Computed values

At the SevenNet-l3i5 (machine-learned potential) level, trigonal SnSi3O8 (P3) shows a volume of 18.0 Å³ per atom.

At the MACE-MPA-0 (machine-learned potential) level, ScAlN2 (P4/mmm) (+1.6% biaxial strain in the (110) plane, other dimensions held) shows a lowest optical phonon at the zone centre (negative if imaginary) of -120.6 cm⁻¹.

At the WC level, hexagonal TaMn6Al3As3 (P-6m2) shows a density of states within about 0.4 eV of the Fermi level of 0.616 states/eV per atom, a spin polarisation near the Fermi level of 3.61 % and a largest spin moment on one atom of 2.069 μB.

According to DFT (LDA), orthorhombic Fe3NiB2 (Cmcm) ((001) plane strained biaxially by -2%) has a net moment of 1.00 μB per atom.

At the DFT-PBE level, hexagonal CuZn3 (P63/mmc) shows a lattice constant a of 5.466 Å, a lattice constant c of 4.278 Å, a density of 7.790 g/cm³ and a mean distance to the nearest neighbour of 2.642 Å.

At the PET-MAD-S 1.6 (machine-learned potential) level, wurtzite beryllium telluride (+1.5% biaxial (0001) strain at constant perpendicular cell length) shows an energy relative to the unstrained cell of 4.310 meV/atom and a mean in-plane stress, positive in tension of 1.960 GPa.

At the DFT-PBEsol level, rhombohedral Zr2Ta3C5 (R-3m) ((0001) plane strained biaxially by -2.4%) shows a strain normal to the (0001) plane of 1.617 %.

At the CHGNet 0.3.0 (machine-learned potential) level, α-lithium metaborate (ε_[001] = -1.5%, uniaxial) (remark: doubtful: it relaxed to a cell whose proportions differ from the given one's by over 8%) shows a volume of 9.8 Å³ per atom. As measured, unstrained LiBO2 (P21/c) has a volume of 9.26 Å³/atom (diffraction).